PET-OMAD-S (machine-learned potential) run on WMo2N3 (Cmc2_1, No. 36) finished: G_H = 205.4 GPa, modulus of elasticity (Hill average) = 516.3 GPa, ν_VRH = 0.257, polycrystalline longitudinal elastic wave velocity v_l = 7.309 km s⁻¹, shear sound speed (polycrystalline) = 4.182 km s⁻¹, Debye temperature from elastic constants = 645.5 K
PBE+D3(BJ) run on LiCaHGeO4 (P2_1, No. 4) finished: harmonic average of the effective mass of holes over crystal directions = 1.775 m₀
PBEsol run on Nb3Co3GeSi2 (P-6, No. 174) finished: calculated density = 8.066 g/cm^3, average nearest-neighbour interatomic distance = 2.435 angstrom, lattice parameter a = 6.165 angstrom, length of lattice vector c = 3.655 angstrom, Nb-site bond length averaged over the 15 nearest neighbours = 2.862 angstrom
SCAN run on RbMn2AsSe (I-4m2) (remark: not the ground state) finished: magnetic moment per atom = 1.82 Bohr magnetons per atom
SevenNet-l3i5 (machine-learned potential) run on Cs2PbCdBr6 (Pmm2, No. 25) (remark: without LO-TO splitting) finished: ω_max(Γ) = 149 cm⁻¹
revTPSS run on Ta2Si (I4/mcm) finished: D(E) averaged from about 0.2 eV below to about 0.2 eV above E_F = 0.536 states/eV per atom
PBE run on sulfur (P3_121, No. 152) finished: elastic modulus C33 = 92.64 GPa, elastic modulus C44 = 0.80 GPa, ν_VRH = 0.251 [experimental value: S (amorphous, glassy): Poisson's ratio 0.379 (273 K)]
HSE06@PBE run on AlB5N6 (P-62m), at 1 GPa finished: calculated band gap = 5.23 eV
PET-OMAD-S+D3(BJ) (machine-learned potential) run on α-BeCl2 (Ibam), +4.5% uniaxial strain along [001] finished: atomic volume = 21.4 Å³/atom [experimental value: unstrained BeCl2 (Ibam): volume 22.58 Å³/atom (diffraction)]
r²SCAN run on Ga3AlPAs3 (Cm, No. 8), +2.4% equibiaxial strain in (010), other strain components zero finished: harmonic average of the effective mass of holes over crystal directions = 0.163 m₀, strain-induced change in total energy = 13.93 meV atom⁻¹, mean in-plane stress σ_∥ (positive = tensile) = 4.137 GPa
r²SCAN+rVV10 run on rock-salt HfC (Fm-3m) finished: atomic volume = 12.4 Å³/atom
LDA run on Co7Ge2Si2 (P3m1, No. 156), under biaxial strain of -1% in the (10-10) plane finished: length of lattice vector c = 9.534 angstrom, calculated density = 8.439 g/cm^3, average nearest-neighbour interatomic distance = 2.250 angstrom, shortest Si nearest-neighbour distance = 2.207 angstrom, maximum first-shell Si–neighbour separation r_max = 2.580 angstrom, out-of-plane strain ε_⊥ for the (10-10) orientation = 1.091 %